Computed values

compound; space group; system; method; aggregate shear-wave velocity VS [km/s]; Debye temperature (elastic) [K]; experimental value
In6P5As; C222; -; DFT-PBE; 2.529; 279.8; -
Al6P2NAs3; P31m; -; DFT-PBE; 3.791; 463.7; -
TaW2Mo; C2/m; C2/m order with 67% unlike pairs; PET-OMat-S (machine-learned potential); 2.488; 326.1; -
rock-salt ZnO; Fm-3m; -; PBEsol+D3; 3.527; 555.1; "ZnO (P63mc): Debye temperature 414 K (calorimetric, T→0 limit from published cryogenic heat capacities); ZnO (wurtzite, P63mc): transverse speed of sound 2.857 km/s (single crystal, 298 K, Hill average from single-crystal constants, ultrasonic pulse)"
AgTlSe; Pnma; -; DFT-PBEsol; 1.242; 145.9; -
Cu2InAlO4; P2/m; -; DFT-PBE; 3.061; 444.1; -
NbMo; I4_1/amd; -; MACE-MPA-0 (machine-learned potential); 2.827; 370.4; Nb0.5Mo0.5 (alloy, bcc, Im-3m): Debye temperature 380 K (calorimetric)
SnGe; P6_3mc; -; GFN1-xTB (tight binding); 2.031; 222.9; -